DFT results

With r2SCAN+U, we obtain for ScWO₄ in No. 13 a V/N of 11.4 A^3/atom. With DFT (r2SCAN), we obtain for LiNi₄Sb₁₂ in No. 204 a V/N of 23.1 A^3/atom. With DFT (r2SCAN), we obtain for Sr₂Pd₃Si₅ in No. 72 a V/N of 18.2 A^3/atom. With vdW-DF3-opt2, we obtain for 1T-Nb₂CS₂ a V/N of 15.8 A^3/atom. As measured, Nb2CS2 (P-3m1) has a volume of 15.82 Å³/atom (diffraction).